Computed values

MEAM (force field) gives the Pt4Cu(10-11) surface (R-3m) (9.4 Å film) a surface energy γ of 2.00 J/m2.

HISS gives Ga3Al2P4Sb (R3m) an average electron effective mass of 0.35 m_0.

r2SCAN gives the SrAu2Zn2(100) surface (I4/mmm) (6.3 Å film) a mean distance to the closest neighbouring atom of 2.733 Å, a vertical distance between the film's topmost and bottommost nuclei of 4.158 Å and a minimum nearest-neighbour distance of 2.600 Å.

HSE06 gives the Ca4AlSn3(101) surface (I4/mcm) (5.3 Å film) a theoretical bandgap energy of 0.00 eV.

PBEsol gives AgIn2AsTe2 (I-4m2) (remark: doubtful: it relaxed to a cell whose proportions differ from the given one's by over 8%) a volume of 31.4 A^3/atom.

LDA predicts that Pd4Hg3 (Immm) has a mean density of states in a window of roughly ±0.4 eV centred on EF of 0.384 states/eV per atom.

r2SCAN+rVV10 predicts that a neutral La vacancy in LaCoO3 (R-3c) (40-atom cell) (remark: doubtful: the moment doesn't fit the electron count, so bands are partly filled on this k-mesh) has a net spin magnetisation per cell of 16.12 Bohr magnetons and a largest on-site spin moment of 1.828 Bohr magnetons.

HSE06 predicts that a vanadium substitutional on niobium in fergusonite yttrium niobate (C2/c) (1 in 4) has a theoretical maximum gap around the Fermi energy of 4.678 eV and a theoretical HOMO-LUMO gap of 4.678 eV. In the lab, YNbO4 (C2/c) shows an optical gap of 4.4 eV (at an unstated temperature, from Tauc plots of transmittance, on a single crystal).

r2SCAN gives the W2Ga2Al7(010) surface (C2/m) (12.2 Å film) a mean density of states in a window of roughly ±0.2 eV centred on EF of 0.472 states/eV per atom.

PBEsol gives the point defect Ag_Ti in Ti2GaN MAX phase (1 in 16) a mean density of states in a window of roughly ±0.4 eV centred on EF of 0.405 states/eV per atom.

r2SCAN gives the (11-20) surface of AuGaS2 (R-3m) (3.6 Å film) an E_vac − E_VBM of 6.38 eV.

B1WC predicts that the neutral point defect S_Se (site 2 of 5) in TiPt3S3Se5 (Cm) (24-atom cell) has a theoretical maximum gap around the Fermi energy of 0.772 eV and a theoretical HOMO-LUMO gap of 0.772 eV.